First-principles data

Within PBEsol, MoWO6 (Cmm2) (remark: doubtful) is found to have a hole mass (harmonic mean over directions) of 1.800 m_e.
Within PBEsol, cerium cobalt phosphide (CeCo2P2) (I4/mmm) (remark: without LO-TO splitting) is found to have a highest zone-center phonon of 372 cm⁻¹.
Within PBEsol, monoclinic Ga2O3 (+1% (001) biaxial strain) is found to have an energy relative to the unstrained cell of 2.159 meV/atom and a mean in-plane stress, positive in tension of 3.269 GPa.
Within MVS, magnesium lutetium niobium oxide (Mg2LuNbO6) (R3) (remark: doubtful) is found to have a hole mass (harmonic mean over directions) of 2.014 m_e.
scandium gallium aluminum nitride (Sc2GaAlN4) (P4/mmm) (at a pressure of 2.5 GPa) was studied in r²SCAN, where its volume equals 10.2 Å³ per atom.
Within HISS, sodium rhodium selenide (NaRhSe2) (R-3m) is found to have an electron effective mass of 0.31 electron masses.
Within r²SCAN+SOC, SrIr2In2 (I4/mmm) is found to have a density of states within about 0.2 eV of the Fermi level of 0.432 states/eV per atom.
Ta2Nb2Co4SiGe3 (I-42m) was studied in HSE06, where its density equals 9.607 g/cm³, its mean distance to the nearest neighbour equals 2.420 Å, its lattice constant a equals 5.624 Å, its lattice constant c equals 11.25 Å, its mean distance from Si to its 4 nearest neighbours equals 2.404 Å and its mean distance from Ge to its 4 nearest neighbours equals 2.446 Å.
Within mTASK, MnCuZn6 (P4/mmm) (+1% biaxial strain in the (001) plane) is found to have a density of states within about 0.2 eV of the Fermi level of 0.221 states/eV per atom, a spin polarisation near the Fermi level of -18.85 % and a largest spin moment on one atom of 4.068 μB.
Te (P3_121) was studied in LDA (remark: doubtful: it relaxed to a cell whose proportions differ from the given one's by over 8%), where its volume equals 30.9 Å³ per atom. In the lab, it shows a volume of 34.00 Å³/atom (diffraction).
Ca2GeSe4 (Ama2) was studied in TASK, where its hole mass (harmonic mean over directions) equals 1.165 m_e.
Co3Si2 (R-3m) was studied in RPA@PBEsol (remark: doubtful: it includes the strain energy of another functional's geometry), where its formation energy equals -0.23 eV per atom.
the Au-Cu-In-Sn compound AuCu4In2Sn (Pmm2) was studied in PET-OMAD-S (machine-learned potential), where its volume equals 17.7 Å³ per atom.
beryllium cadmium selenide (BeCdSe2) (Cm) (-2.25% (010) biaxial strain) was studied in r²SCAN, where its energy relative to the unstrained cell equals 9.050 meV/atom and its mean in-plane stress, positive in tension equals -2.908 GPa.
wurtzite BN (under uniaxial strain of +1.2% in the [11-20] direction) was studied in PBEsol, where its energy relative to the unstrained cell equals 2.361 meV/atom and its uniaxial stress, positive in tension equals 10.72 GPa.
MgLiCuSnS4 (I-4) (+2% (001) biaxial strain) was studied in HSE06 (remark: without LO-TO splitting), where its highest zone-center phonon equals 367 cm⁻¹.
Within PBEsol+D3(BJ), 2H-SnS2 (P-3m1) (+0.8% uniaxial strain along [11-20]) is found to have a calculated band gap of 1.24 eV. In experiments on unstrained SnS2 (hexagonal, P-3m1), the band gap is 2.3 eV.
Within rev-vdW-DF2, CTe2 (Pa-3) is found to have a calculated band gap of 1.32 eV.
indium oxide (In2O3) (P6_3/mmc) (at a pressure of 6 GPa) was studied in mBEEF, where its volume equals 13.1 Å³ per atom. When In2O3 (R-3c) at ambient pressure is measured, the volume is 12.61 Å³/atom (diffraction).
Within r²SCAN, silver aluminum sulfide (AgAlS2) (P3m1) (-1% (10-10) biaxial strain) is found to have a lowest optical phonon at the zone centre (negative if imaginary) of 38.88 cm⁻¹.
Within PET-OMAD-S (machine-learned potential), zirconium titanium silver nitride (ZrTi2AgN) (P4/mmm) (under uniaxial strain of +1% in the [110] direction) is found to have an energy relative to the unstrained cell of 0.949 meV/atom and a uniaxial stress, positive in tension of 2.090 GPa.
Within r²SCAN, SnSiO4 (C222_1) is found to have a formation energy of -2.24 eV per atom.
the Y-Ir-Ni compound Y2IrNi3 (R-3m) was studied in revTPSS, where its volume equals 15.5 Å³ per atom.
the Mg-V-Fe compound MgVFe4 (F-43m) (same cell size and shape as MgTiFe4) was studied in PBEsol (remark: doubtful; without LO-TO splitting), where its highest zone-center phonon equals 395 cm⁻¹.
magnesium zinc telluride (MgZn5Te6) (P3m1) was studied in MACE-MPA-0+D3(BJ) (machine-learned potential), where its formation energy equals -0.45 eV per atom.
Ba3CaH4N4 (I4mm) was studied in TASK, where its electron effective mass equals 0.50 electron masses.
Within PBEsol, hafnium niobium germanide (HfNbGe2) (Imm2) is found to have a volume of 18.8 Å³ per atom.
BaHBr2 (P2/m) was studied in r²SCAN+D4, where its mean electronic relative permittivity equals 3.165 and its long-wavelength refractive index (mean over directions) equals 1.779.
Within r²SCAN, KNa3C4N4 (Pm) is found to have a volume of 29.1 Å³ per atom.
Within HSE06, barium magnesium telluride (BaMgTe2) (R3m) is found to have a calculated band gap of 2.11 eV.
Within SCAN+rVV10, K2TeO4 (I-42m) is found to have a volume of 25.4 Å³ per atom. In the lab, K2TeO4 (Pnma) shows a volume of 18.52 Å³/atom (diffraction).
Within SG4, ZnLa3O (Pm-3m) is found to have a longitudinal speed of sound in a polycrystal of 4.171 km/s, a transverse speed of sound in a polycrystal of 2.337 km/s and an elastic Debye temperature of 267.8 K.